Calculations on tetragonal AlKO4Si (space group #82) (-1.5% biaxial strain in the (001) plane, other dimensions held) with r2SCAN yield a computed band-gap energy of 5.49 eV. Calculations on tetragonal LuNOV (space group #123) with PBE0 yield a computed band-gap energy of 2.50 eV. With rev-vdW-DF2, we obtain for orthorhombic laughing gas (space group #62) (at 4 GPa) a computed band-gap energy of 5.37 eV. Calculations on orthorhombic LaRuSi2 (space group #63) (on the lattice of LaFeSi2) with HISS yield a computed band-gap energy of 0.00 eV. Calculations on FePd2Rh (space group I-4m2) with v2-sregTM yield a computed band-gap energy of 0.00 eV. With LDA, we obtain for orthorhombic CrNi3 (space group #59) a computed band-gap energy of 0.00 eV. Calculations on rhombohedral Sb2Se2Te (space group #166) (at 2 GPa) with mTASK yield a computed band-gap energy of 0.61 eV. Calculations on monoclinic GeSr2Te4 (space group #11) with HSE06 yield a computed band-gap energy of 0.95 eV. With HSE12, we obtain for ZrMoS2Te2 (space group P-6m2) (on the lattice of TiMoS2Te2) a computed band-gap energy of 0.00 eV. Calculations on monoclinic Fe2Ni2PdPt2 (space group #12) with PBEsol yield a computed band-gap energy of 0.00 eV. With PBEsol, we obtain for orthorhombic AlAu4GaLa2Zn2 (space group #21) (+5.4% shear strain between [100] and [010]) a computed band-gap energy of 0.00 eV. Calculations on tetragonal RuSn2 (space group #123) with OFR2 yield a computed band-gap energy of 0.00 eV. Calculations on tetragonal Ge2Ni2Np (space group #123) (+1% uniaxial strain along [001]) with LDA yield a computed band-gap energy of 0.00 eV. With HSEsol, we obtain for triclinic Co2Ni5PdPt (space group #2) (P-1 order with 100% unlike pairs) a computed band-gap energy of 0.00 eV. With r2SCAN-L, we obtain for orthorhombic Cu2Ni (space group #63) a computed band-gap energy of 0.00 eV. With optB88-vdW, we obtain for tetragonal InNb2 (space group #139) a computed band-gap energy of 0.00 eV. Calculations on LaHfNO2 (space group I212121) (at 2.5 GPa) with r2SCAN yield a computed band-gap energy of 2.89 eV. In the lab, LaHfNO2 (Pnma) at ambient pressure shows a band gap of 3.35 eV. Calculations on tetragonal CaCu2GeTe4 (space group #82) with B1WC yield a computed band-gap energy of 0.76 eV. With BEEF-vdW, we obtain for monoclinic CrFe2S4 (space group #8) a computed band-gap energy of 0.00 eV. Calculations on tetragonal AuBaP (space group #119) with HSE06 yield a computed band-gap energy of 0.00 eV. With r2SCAN, we obtain for gillespite-type CrO10Si4Sr a computed band-gap energy of 2.43 eV. With PBEsol, we obtain for trigonal HgS5SeZn5 (space group #156) (-0.8% uniaxial strain along [0001]) a computed band-gap energy of 1.00 eV. With HSE06+D3(BJ), we obtain for triclinic C12H16Cl2AuN4O2 (space group #2) (at 2 GPa) a computed band-gap energy of 0.00 eV. With LAK, we obtain for cubic PPtRu (space group #216) a computed band-gap energy of 0.00 eV. With r2SCAN, we obtain for 2H-tungsten diselenide a computed band-gap energy of 1.14 eV. Measurements on it find a band gap of 1.2 eV (indirect). With PBEsol, we obtain for orthorhombic CoPb8Pt (space group #21) a computed band-gap energy of 0.00 eV. With ωB97X, we obtain for trigonal Ca2H2O3 (space group #164) a computed band-gap energy of 10.41 eV. With r2SCAN, we obtain for orthorhombic Mo3Pt5 (space group #55) a computed band-gap energy of 0.00 eV. Calculations on trigonal AlB2Ga5N8 (space group #156) (at 3 GPa) with r2SCANh yield a computed band-gap energy of 3.81 eV. With HSE06, we obtain for hexagonal lithium aluminum oxide (space group #194) (at 12 GPa) a computed band-gap energy of 6.09 eV. With SCAN0, we obtain for rhombohedral Rh4S3Sb4Se (space group #146) a computed band-gap energy of 2.35 eV. Calculations on trigonal Ag2GaMg6 (space group #164) with HSE06 yield a computed band-gap energy of 0.00 eV.